First-principles data

Q: What does GGA-PBEsol give for Ca3SiS (Imma)?
A: The calculated smallest direct gap is 0.600 eV.

Q: What does GGA-PBEsol give for Zn3S2Te (P3m1) (-1% biaxial strain in the (0001) plane)?
A: The calculated smallest direct gap is 0.261 eV.

Task: estimate the GGA-PBEsol result for Hf3SiO8 (C2/m).
Answer: calculated smallest direct gap 2.653 eV

Task: estimate the GGA-PBEsol result for cubic perovskite PbSnO3 (Pm-3m) (started as Pm-3m).
Answer: calculated smallest direct gap 2.469 eV
Experiment gives PbSnO3 (Fd-3m) a band gap of 2.8 eV (powder, UV-vis diffuse reflectance).